DFT results

- rhombohedral cadmium zirconate in R3c: AM05 effective mass of electrons 0.41 mₑ
- tetragonal LiO$_{4}$I in I4$_{1}$/a: GGA-PBEsol V/N 12.0 Å³/atom [experimental value: LiO4I (P21/c): volume 14.40 Å³/atom (diffraction)]
- ordered SnS$_{1.5}$Se$_{0.5}$, sheet, biaxially strained in plane by +1%: HSE06@PBE computed smallest valence-to-conduction band gap at the same k-point 1.957 eV
- Hf3V2N5 in R-3m, +3% biaxial strain in the (0001) plane: rev-vdW-DF2 mean density of states in a window of roughly ±0.2 eV centred on E$_{F}$ 0.547 states/eV per atom
- Ge3Si3N8 in R-3m: HSE computed energy gap 3.85 eV
- h-boron nitride, (0001) plane strained biaxially by +2.4%: DFT-LDA total energy per atom referenced to zero strain 34.18 meV per atom, half-trace of the in-plane stress tensor (compression negative) 25.26 GPa
- orthorhombic ordered Hf$_{0.75}$Zr$_{0.25}$S$_{2}$ in Pmm2: GGA-PBE D$_{calc}$ 5.950 g cm⁻³, mean distance to the closest neighbouring atom 2.531 Å, lattice parameter along the a axis 4.388 Å, unit-cell parameter b 8.761 Å, length of lattice vector c 6.411 Å, average distance from the S site to its 2 nearest neighbors 2.535 Å
- orthorhombic calcium bromide, (100) plane strained biaxially by +1.2%: B3LYP computed energy gap 6.23 eV
- monoclinic Mn$_{2}$SrO$_{4}$ in C2/c, +1.5% strain applied along the [100] axis: PET-OMat-S (machine-learned potential) V/N 13.4 Å³/atom
- HfZrO4 in P21, +2.4% biaxial strain in the (001) plane: PET-OMAD-S (machine-learned potential) total energy per atom referenced to zero strain 16.89 meV per atom, half-trace of the in-plane stress tensor (compression negative) 10.16 GPa
- orthorhombic PbRbI$_{2}$Br in Pmmm, pressurized to 3 GPa: r²SCAN maximum distance from Pb to its first-shell neighbors 3.161 Å, volume change -13.15 %
- SiGe2C in P3m1: rev-vdW-DF2 D$_{calc}$ 4.652 g cm⁻³, mean distance to the closest neighbouring atom 2.100 Å, lattice parameter along the a axis 3.123 Å, length of lattice vector c 7.836 Å, average distance from the Si site to its first coordination shell 2.511 Å
- Ti2PtAl5 in P2: PET-OMat-S (machine-learned potential) ΔE$_{f}$ -0.40 eV per atom
- NaCl-type gallium nitride, (001) plane strained biaxially by -1.5%: DFT-LDA minimum optical phonon frequency ω$_{min}$ at the Γ point (imaginary modes negative) 126.8 cm-1
- SrBaTi2O6 in P4/mmm, -1% biaxial strain in the (001) plane: PBE0 computed smallest valence-to-conduction band gap at the same k-point 4.268 eV [experimental value: SrBaTi2O6 (alloy, Pm-3m): smallest direct gap 3.96 eV (film, optical transmittance)]
- WGeSiO6 in P2, +2% biaxial strain in the (001) plane: GGA-PBE maximum distance from Si to its first-shell neighbors 1.648 Å, out-of-plane strain normal to (001) -1.512 %
- rhombohedral Co$_{3}$Ge$_{2}$Se$_{2}$ in R$\bar{3}$m: PET-OMat-S (machine-learned potential) VRH shear modulus G 52.86 GPa, modulus of elasticity (Hill average) 133.9 GPa, stiffness matrix element C11 166.1 GPa, stiffness matrix element C12 58.13 GPa, stiffness matrix element C13 63.92 GPa, stiffness matrix element C33 155.0 GPa
- tetragonal ordered Ta$_{0.5}$Nb$_{0.5}$Rh$_{3}$ in P4/mmm: GGA-PBEsol V/N 14.2 Å³/atom
- rhombohedral aluminum hydride in R$\bar{3}$c: DFT-LDA (remark: without LO-TO splitting) maximum zone-center phonon frequency (no LO-TO splitting) 1880 cm-1
- Ba$_{3}$ICl$_{5}$, sheet, cell parameters taken from Pb$_{3}$ICl$_{5}$: GGA-PBE computed energy gap 4.28 eV
- monoclinic SnAuIn$_{3}$ in Cm, cell parameters taken from In$_{3}$CuSn: GGA-PBE (remark: doubtful: the k-mesh, or the interpolation on it, may be too coarse) mean density of states in a window of roughly ±0.2 eV centred on E$_{F}$ 0.355 states/eV per atom
- Mn2HgTe3 in I-4m2, no spin: HSEsol computed energy gap 0.00 eV
- tetragonal SnRuPb$_{2}$O$_{6}$ in P4/mmm: SCAN (remark: doubtful: a missing or small moment may come from starting with too little spin, or none) total magnetic moment per atom 0.00 μ_B/atom
- Na2WO4 in Fd-3m, +2.4% biaxial strain in the (001) plane, other dimensions held: GGA-PBEsol m$_{h}$* (harmonic average over directions) 4.088 mₑ, total energy per atom referenced to zero strain 6.099 meV per atom, half-trace of the in-plane stress tensor (compression negative) 2.745 GPa
- trigonal MoZrN$_{2}$ in P$\bar{3}$m1, (11$\bar{2}$0) plane strained biaxially by +2%: GGA-PBE (remark: doubtful) mean Fermi velocity ⟨v$_{F}$⟩ 3.227 10⁵ m/s
- Mg3ZnO4 in P4/mmm: PET-OMAD-S (machine-learned potential) stiffness matrix element C44 134.7 GPa, Poisson's ratio ν$_{H}$ in the Hill approximation 0.230, polycrystalline P-wave velocity 8.528 km s⁻¹, v$_{t}$ (polycrystal) 5.051 km s⁻¹, Debye characteristic temperature from elastic data 787.2 K
- orthorhombic ReW$_{3}$O$_{12}$ in Amm2: LAK (remark: doubtful: it includes the strain energy of another functional's geometry) ΔE$_{f}$ -2.21 eV per atom
- Cd2OS in P3m1, +3.6% biaxial strain in the (0001) plane: GGA-PBEsol V/N 20.7 Å³/atom
- MoPtSeTe$_{3}$, sheet: rev-vdW-DF2 (remark: doubtful) work function 4.28 eV
- orthorhombic NiCs$_{2}$AsI in Ima2: r2SCAN+rVV10 mean density of states in a window of roughly ±0.2 eV centred on E$_{F}$ 0.449 states/eV per atom
- YSc2In2N5 in Imm2, +1.6% biaxial strain in the (001) plane, other dimensions held: GGA-PBE total energy per atom referenced to zero strain 8.260 meV per atom, half-trace of the in-plane stress tensor (compression negative) 6.174 GPa
- orthorhombic ordered MoS$_{1.5}$Te$_{0.5}$ in Imm2: vdW-DF-cx computed smallest valence-to-conduction band gap at the same k-point 0.664 eV